First-principles data

When rhombohedral As7B6Sc (space group R3, No. 146) is calculated with PET-OMat-S (machine-learned potential), the lowest optical phonon frequency at Γ (imaginary shown as negative) is 77.76 cm-1.
We ran HSE06+D3 on CO2-III (space group Cmce) (at 2 GPa) and found that its CBM effective mass is 0.71 m_e.
We ran PET-OMat-S (machine-learned potential) on tetragonal NpSSb (space group P4/nmm, No. 129) and found that its isotropic shear modulus μ (Hill approximation) is 47.23 GPa, its Hill-averaged Young's modulus is 113.8 GPa, its c11 is 130.9 GPa, its c12 is 80.67 GPa, its c13 is 9.71 GPa and its c33 is 127.6 GPa.
We ran r2SCAN on rhombohedral CoLa2MgO6 (space group R-3, No. 148) and found that its average volume per atom is 11.4 Å3/atom.
When V2IrNi2Si4 (space group P3m1) (-1% uniaxial strain along [0001]) is calculated with vdW-DF-C09, the mean density of states in a window of roughly ±0.2 eV centred on E_F is 0.534 states/eV per atom, the spin polarization around the Fermi energy is 38.00 % and the highest spin magnetic moment among all atomic sites is 0.672 μ_B.
When Ni2In-type Mn2Sn (in the ferromagnetic phase) is calculated with PBEsol, the cell parameter a is 4.426 angstrom, the cell length c is 5.369 angstrom, the density ρ is 8.335 g/cm³ and the mean nearest-neighbor separation is 2.598 angstrom. In experiments on Mn2Sn (B8, P63/mmc), a = 4.39, c = 5.46 Å.
We ran rev-vdW-DF2 on trigonal Mo2S4Te2Zr (space group P-3m1, No. 164) and found that its ΔH_f is -0.83 eV atom⁻¹.
We ran vdW-DF2 on Y3BiO6 (space group R-3) and found that its CBM effective mass is 2.99 m_e.
When MoCo2Ni (space group P4/mmm) is calculated with PET-OMat-S (machine-learned potential), the average volume per atom is 11.6 Å3/atom.
When trigonal K2N2Ti (space group P-3m1, No. 164) is calculated with HISS, the calculated band-gap energy is 0.00 eV.
We ran PBEsol on orthorhombic Ca10SSeTe8 (space group C222, No. 21) and found that its ΔH_f is -1.46 eV atom⁻¹.
When orthorhombic Al4As3Ga4P5 (space group Pmm2, No. 25) (under 4 GPa pressure) is calculated with SevenNet-0 (machine-learned potential), the average volume per atom is 20.8 Å3/atom.
When tetragonal Mn3Ni (space group P-4m2, No. 115) is calculated with MACE-MPA-0 (machine-learned potential), the bulk modulus B_0 is 116 GPa.
We ran MACE-MPA-0 (machine-learned potential) on cubic AlO6RuSr2 (space group Fm-3m, No. 225) (under biaxial strain of +1% in the (001) plane) (remark: not the ground state) and found that its average volume per atom is 11.9 Å3/atom.
When NaLiZnO2 (space group P3m1) (-3.6% uniaxial strain along [0001], other dimensions held) is calculated with HSEsol, the calculated band-gap energy is 3.42 eV.
When rhombohedral Cu3Mg2O6Sb (space group R-3c, No. 167) ((10-10) biaxial strain, ε_∥ = -2.4%, ε_⊥ = 0) is calculated with HSE06, the calculated band-gap energy is 2.75 eV.
When rhombohedral BaNbO6ScSr (space group R3, No. 146) is calculated with r2SCAN, the average volume per atom is 13.6 Å3/atom.
We ran r2SCAN on UV2 (space group P6/mmm) and found that its average volume per atom is 16.4 Å3/atom.
We ran r2SCAN on tetragonal CoIr4Zr5 (space group P4/mmm, No. 123) and found that its magnetic moment per atom is 0.11 μB/atom.
When alpha-CO is calculated with DD-r2SCANH, the calculated E_g (direct) is 12.58 eV.
We ran r2SCAN+D3(BJ) on C5H3I2N (space group Fmm2) (at 2 GPa) and found that its average volume per atom is 14.2 Å3/atom. Experimentally, C5H3I2N (Fmm2) at ambient pressure has a volume of 16.30 Å³/atom (148 K, diffraction).
We ran PBEsol on Gd3Cd7 (space group Cmmm) and found that its ΔH_f is -0.29 eV atom⁻¹.
When rhombohedral CdFe6Si (space group R-3m, No. 166) (in the ferromagnetic phase) is calculated with LAK, the magnetic moment per atom is 1.90 μB/atom.
We ran rev-vdW-DF2 on RhBi2 (space group C2/m) and found that its average volume per atom is 26.2 Å3/atom. When RhBi2 (P21/c) is measured, the volume is 24.14 Å³/atom (diffraction).